Simulation summary

Task: estimate the PBE result for a Ti2CoNiSi2(100) slab (Pmn21, no. 31) (3.7 Å thick).
Answer: density of states within about 0.2 eV of the Fermi level 0.869 states/eV per atom

Task: estimate the PBEsol result for a B(N) center (next to 5 Hf and 1 V) in Hf3VN4 (Cmmm, no. 65) (1 of 16 replaced).
Answer: spin polarisation near the Fermi level 4.28 %

Task: estimate the PBE result for Sr2TiSnO6 (Fm-3m, no. 225).
Answer: formation energy -2.67 eV per atom

Measurements on the (111) surface of Cu (Fm-3m) find a work function of 4.94 eV (fcc, (111) face, photoemission spectral width with He I).
Task: estimate the PBEsol result for a Cu(111) slab (Fm-3m, no. 225) (10.3 Å thick).
Answer: work function 4.92 eV

Q: What does PBE give for a Li4AgCl5(100) slab (I4/mmm, no. 139) (5.6 Å thick)?
A: The surface energy is 0.32 J/m².

Task: estimate the PBEsol result for La substituting for Ba in BaZnOS (Cmcm) (1 in 8).
Answer: substitution energy 0.56 eV

Task: estimate the GLLB-SC result for a sheet of 3R-WS2 (R3m) (1 layer).
Answer: hole mass (harmonic mean over directions) 0.410 m_e

Task: estimate the r2SCAN result for ZrGeSi (F222, no. 22) (remark: doubtful: it includes the strain energy of another functional's geometry).
Answer: formation energy -0.51 eV per atom

Q: What does MACE-MPA-0 (machine-learned potential) give for a MnP-type PdSi(001) slab (Pnma, no. 62) (15.2 Å thick)?
A: The surface energy is 1.47 J/m².

Q: What does HSE06@PBE give for a neutral Se vacancy (site 1 of 3) in Zn6S2Se3Te (P3m1) (36-atom cell)?
A: The theoretical widest gap near the Fermi level is 1.149 eV and the theoretical gap between filled and empty levels is 1.149 eV.

Q: What does MACE-MPA-0 (machine-learned potential) give for In2Al3As5 (C2, no. 5)?
A: The formation energy is -0.38 eV per atom.

Q: What does PBE give for an In2GaSb3(11-20) slab (P3m1, no. 156) (4.5 Å thick)?
A: The electron affinity is 3.53 eV.

Q: What does SCAN give for Na7LiO4 (P-43m)?
A: The theoretical band gap is 2.56 eV.

Task: estimate the PBEsol result for a (110) film of LiI (around 11 angstroms thick, outermost iodine swapped out for bromine).
Answer: theoretical band gap 3.27 eV

Task: estimate the PET-OMat-S+D3(BJ) (machine-learned potential) result for a sheet of Bi2Te3 (R-3m, no. 166) (2-layer).
Answer: cleavage energy 0.41 J/m²

Q: What does PBEsol give for the (010) surface of CoNiGeSi (Pmn21) (15.8 Å film)?
A: The work function is 4.78 eV.

Q: What does LDA give for Ti2ZrSSe5 (P3m1)?
A: The density of states within about 0.4 eV of the Fermi level is 0.286 states/eV per atom.

Q: What does SCAN give for the (11-20) surface of GaAl2PAs2 (P3m1) (7.9 Å film)?
A: The electron affinity is 4.22 eV.

Q: What does r2SCAN give for a neutral Vac(Ir) center in IrPdGe (P4/nmm, no. 129) (cell size N_atoms = 24)?
A: The density of states within about 0.4 eV of the Fermi level is 0.560 states/eV per atom.

Task: estimate the r2SCAN result for a Ta(W) center (next to 4 Se, 2 Te and 2 W) in W3MoSe4Te4 (Pm, no. 6) (1 of 6 replaced) (remark: doubtful: it includes the strain energy of another functional's geometry).
Answer: substitution energy -0.77 eV

Task: estimate the PBE result for SrPd2As2 (I4/mmm, no. 139).
Answer: density of states within about 0.4 eV of the Fermi level 0.453 states/eV per atom

Q: What does r2SCAN give for In4Al4AsP3Sb4 (R3m) (remark: doubtful: it includes the strain energy of another functional's geometry)?
A: The energy of mixing from InAlAsSb and InAlPSb in the R3m structure is 1.031 meV/atom.

Q: What does HSE06@PBE give for a Ga2Al3Sb5(010) slab (Cm, no. 8) (4.4 Å thick)?
A: The electron affinity is 3.57 eV.

Task: estimate the PBEsol result for a MgTaNbO6(100) slab (P-421m, no. 113) (4.7 Å thick).
Answer: electron affinity 4.90 eV